W0.75Ta0.25S2 [R3m], disordered solid solution by r²SCAN+rVV10 -> formation energy -0.98 eV per atom
Lu2Ti0.5Sn1.5O7 [Fd-3m], disordered solid solution by r2SCAN -> formation energy -2.99 eV per atom
AgIn2AsS2 [I-4m2] by r²SCAN+rVV10 -> formation energy -0.46 eV per atom
Cu2MoO4(SeO3) [P21/c] by r²SCAN+rVV10 -> formation energy -1.28 eV per atom
V2B3 [Cmcm] by r2SCAN -> formation energy -0.85 eV per atom [lab value: formation enthalpy = -345.18 kJ/mol (298 K)]
Ti8S3 [C2/m] by r2SCAN -> formation energy -0.99 eV per atom
Sc0.25Mg0.75Ni2Sn [Fm-3m], disordered solid solution by r2SCAN -> formation energy -0.30 eV per atom
Ga0.75P0.25N [P63mc], disordered solid solution by r2SCAN (remark: The cell didn't keep the structure that is given, since its atoms moved up to 1.6 Å from their sites, so its values are those of a distorted form) -> formation energy -0.34 eV per atom
AgCu2PS4 [Pmn21] by r2SCAN -> formation energy -0.34 eV per atom
CuAlTe0.5S1.5 [I-42d], disordered solid solution by r²SCAN+rVV10 -> formation energy -0.78 eV per atom
Cr3P [I-4] by r2SCAN -> formation energy -0.26 eV per atom [lab value: formation enthalpy = -184.2 kJ/mol (powder, 298.15 K, Knudsen effusion and DSC)]
CdNpCl6 [C2/m] by r²SCAN+rVV10 -> formation energy -1.88 eV per atom
Cd0.75Rh0.25Se [P63mc], disordered solid solution by r²SCAN+rVV10 (remark: The cell didn't keep the structure that is given, since its atoms lie 0.40 Å (rms) from their sites, so its values are those of a distorted form; One of its two starts of the spins gave no result, and may have been far lower, so its energies are only upper limits) -> formation energy -0.46 eV per atom
weberite-type La3NbO7 [Pnma] by r2SCAN -> formation energy -3.58 eV per atom
Hf6CN2 [P-31m] by r2SCAN -> formation energy -1.16 eV per atom
Sr2.667Ca0.333SiO [Pnma], disordered solid solution by r²SCAN+rVV10 -> formation energy -1.54 eV per atom